When orthorhombic Ta3WS8 (Imm2) (+1.2% biaxial strain in the (010) plane) is calculated with PBE+D3(BJ), the average volume per atom is 18.5 Å³ per atom.
When orthorhombic Hf3SiO8 (Cmmm) (Pmmm order) is calculated with PBE, the average volume per atom is 11.5 Å³ per atom.
We ran PBEsol on cubic Ag2S (Fm-3m) (at 4 GPa) and found that its average volume per atom is 18.1 Å³ per atom. Experimentally, Ag2S (P21/c) at ambient pressure has a volume of 17.97 Å³/atom (diffraction).
We ran rigid-ion Morse (force field) on TiSiO4 (Cmmm) and found that its average volume per atom is 9.4 Å³ per atom.
We ran PBEsol on tetragonal GeSi2 (I-4m2) (-2% uniaxial strain along [001]) and found that its average volume per atom is 20.8 Å³ per atom.
We ran SevenNet-0 (machine-learned potential) on Zr6FeTe2 (P-62m) and found that its average volume per atom is 21.4 Å³ per atom.
We ran r2SCAN on WVSn2S8 (C2/m) (+1.5% uniaxial strain along [010]) and found that its average volume per atom is 22.4 Å³ per atom.
When orthorhombic TaNb2P3 (Fdd2) is calculated with PBE, the average volume per atom is 15.9 Å³ per atom.
We ran PBE+D3(BJ) on trigonal Ga4TeSe2S (P3m1) (P3m1 order with 0% unlike pairs) and found that its average volume per atom is 25.2 Å³ per atom.
We ran PET-MAD-S 1.6 (machine-learned potential) on SbGaAs2 (P-4m2) and found that its average volume per atom is 28.0 Å³ per atom.
We ran PBEsol on hexagonal Y2GaAlO6 (P-6m2) and found that its average volume per atom is 12.0 Å³ per atom.
When TmMn6Al6 (Immm) is calculated with PBE, the average volume per atom is 14.4 Å³ per atom.
When orthorhombic SrZrO3 (Pnma) is calculated with rigid-ion Morse (force field), the average volume per atom is 14.0 Å³ per atom. In experiments on it, the volume is 13.79 Å³/atom (diffraction).
We ran r2SCAN on δ-MoN (P6_3mc) and found that its average volume per atom is 10.1 Å³ per atom. In the lab, it shows a volume of 10.01 Å³/atom (diffraction).
We ran PBE on orthorhombic TaW2MoP4 (Pmm2) (+3% uniaxial strain along [100]) and found that its average volume per atom is 15.1 Å³ per atom.
We ran r2SCAN on Ta3Hf2N5 (Amm2) and found that its average volume per atom is 11.2 Å³ per atom.